Simulation summary

compound  space group  case  functional  remark  result  experiment
InHCl  I4/mmm, #139  under 2 GPa  DFT (r2SCAN)  doubtful: two programs disagree under PBEsol; without LO-TO splitting  highest-frequency Γ mode without LO–TO splitting 4336 cm⁻¹  -
RuCoAl  Cmcm, #63  +0.8% isotropic strain within the (001) plane  DFT (r2SCAN)  -  distance from Co to its farthest first-shell neighbor 2.993 Å; strain along the (001) plane normal -0.483 %  -
Li2AgIrCl6  P-3m1  -  PET-OMat-S (machine-learned potential)  -  softest optical mode frequency at q = 0 (negative if unstable) -54.07 cm⁻¹  -
Ti8CuRuRh2  I4/mmm, #139  -  DFT (PBEsol)  without LO-TO splitting  highest-frequency Γ mode without LO–TO splitting 328 cm⁻¹  -
ordered KTa0.5Nb0.5O3  Imm2, #44  +2% isotropic strain within the (010) plane  DFT (r2SCAN)  -  unit-cell edge length a 5.789 Å; lattice parameter b 7.881 Å; lattice parameter c 5.802 Å; ρ_calc 5.621 g/cm³; avg. NN distance r_NN 2.075 Å; minimum first-shell distance around O 1.880 Å  -
BaAlGaTe4  P-42m, #111  -  DFT (LDA)  -  volume 32.6 Å³ per atom  -
Ba2SrMg2Sb4  C2/m, #12  -  rVV10  doubtful: it includes the strain energy of another functional's geometry  formation energy per atom -0.87 eV per atom  -
BaSrLuBiO6  F-43m  -  SevenNet-l3i5+D3(BJ) (machine-learned potential)  -  formation energy per atom -2.54 eV per atom  -
HfNbAsP  P-6m2, #187  using the HfZrAsP cell parameters  hybrid DFT (HSE06)  -  mean density of states in a window of roughly ±0.2 eV centred on E_F 0.399 states/eV per atom  -
Mg2PtZn  P63/mmc, #194  -  DFT (LDA)  -  volume 17.0 Å³ per atom  -
Na3TaSe2S2  Fmm2  -  DFT (r2SCAN)  -  formation energy per atom -1.23 eV per atom  -
Sn2Si2CGe3  Amm2, #38  -  DFT (PBEsol)  -  volume 21.3 Å³ per atom  -
ordered Na0.5Cs0.5BaCl3  R3, #146  -  DFT (r2SCAN)  doubtful  m_h* (harmonic average over directions) 5.081 m_e  -
BiTaS4  I41/a  -  DFT (PBEsol)  doubtful  m_h* (harmonic average over directions) 0.717 m_e  -
Ti4CuZn  P4/mmm, #123  -  optB88-vdW  -  mean density of states in a window of roughly ±0.2 eV centred on E_F 0.957 states/eV per atom  -
1T-TaS2  P-3m1, #164  [11-20] axis strained uniaxially by +2.4%  optB88-vdW  -  mean density of states in a window of roughly ±0.2 eV centred on E_F 0.567 states/eV per atom; average Fermi velocity 4.813 10⁵ m/s; strain energy per atom 5.422 meV per atom; uniaxial stress σ (positive in tension) 3.479 GPa  -
TaMoPtNi  Pmmm  -  DFT (r2SCAN)  -  volume 14.6 Å³ per atom  -
ordered ZrTaSi0.5Ge0.5  Cmcm, #63  -  PET-MAD-S 1.6 (machine-learned potential)  -  formation energy per atom -0.73 eV per atom  -
RbKZnO2  I4mm, #107  -  DFT (r2SCAN)  -  volume 21.7 Å³ per atom  -
Pt2Cu3  R-3m, #166  -  optB88-vdW  -  theoretical E_gap 0.00 eV  -
ScAlF6  Fm-3m, #225  -  PET-MAD-S 1.6 (machine-learned potential)  -  bulk modulus K 109 GPa  -
Ru2Co2PtNi  P4/mmm  -  HSEsol  -  softest optical mode frequency at q = 0 (negative if unstable) 103.6 cm⁻¹  -
Li2O  P42/mnm, #136  -  LDA (VWN)  -  theoretical E_gap 3.45 eV  Li2O (Fm-3m): band gap = 8.0 eV
Ba2SrNP  P4/mmm, #123  -  DFT (PBEsol)  without LO-TO splitting  highest-frequency Γ mode without LO–TO splitting 176 cm⁻¹  -